zinc-blende GaAs [F-43m], +2.25% shear strain between [110] and [001] / r2SCAN meta-GGA (remark: without LO-TO splitting) / ω_max(Γ) 269 1/cm [experiment: unstrained GaAs (F-43m): highest zone-centre phonon 267.5 cm⁻¹ (zone-centre TO phonon)]
Zr₈SiGe₃ [#89] / TM / average DOS within approximately ±0.4 eV of the Fermi level 0.557 states/eV per atom / ΔE_mix vs. I4/mcm Zr₂Si and I4/mcm Zr₂Ge 1.057 meV/atom
K3NaCu2As2 [Pm] / r2SCAN+D3(BJ) / atomic volume 25 Å³ per atom
zinc blende HgTe, +1.2% isotropic strain within the (001) plane / Stillinger-Weber (force field) / strain energy per atom 1.430 meV/atom / mean in-plane stress σ_∥ (positive = tensile) 0.562 GPa
Cu₂ZnI₄ [#111] / GFN1-xTB (tight binding) / bulk modulus K 25 GPa
Na₂ZnGeSeS₃ [#8] / PET-OMAD-S (machine-learned potential) / lowest optical phonon frequency at Γ (imaginary shown as negative) 69.16 1/cm
CrW₃Cu₄Al₄ [#107] / r2SCAN meta-GGA / ΔE_f -0.1 eV atom⁻¹
CsRbLi2Se2 [P4mm] / SG4 / θ_D from the mean sound velocity 196.3 K
Ag2SnSb [R3m] / r2SCAN+SOC (remark: doubtful: it includes the strain energy of another functional's geometry) / ΔE_f 0.1 eV atom⁻¹
SrCa₂Ag [#99] / DFT (PBEsol) / lowest optical phonon frequency at Γ (imaginary shown as negative) 71.73 1/cm / ρ_ab (phonon-limited, 300 K) 19.09 micro-ohm cm / phonon-limited electrical resistivity ρ_c at 300 K 17.80 micro-ohm cm / electron-phonon coupling constant λ 0.195 / electron mean free path λ (300 K) 12.55 nm
Bi4SSe3Te2 [R3m] / EV93 / electron band mass 0.19 m_0
Cd2SnSiAsSb3 [P1] / PBEsol+D3(BJ) (remark: doubtful: it includes the strain energy of another functional's geometry) / ΔE_f 0.1 eV atom⁻¹
NiPd [R-3m] / PET-OMat-S (machine-learned potential) / lowest optical phonon frequency at Γ (imaginary shown as negative) 76.98 1/cm
YAgSSe [Cmm2] / r2SCAN meta-GGA / largest Ag–ligand distance in the first coordination shell 2.689 Å
1T-HfSe2 [P-3m1], +3% shear strain between [1-100] and [0001] / MACE-MPA-0+D3(BJ) (machine-learned potential) (remark: without LO-TO splitting) / ω_max(Γ) 213 1/cm
Zn₇Se₂S₄Te [#8] / DFT (PBEsol) / electron band mass 0.13 m_0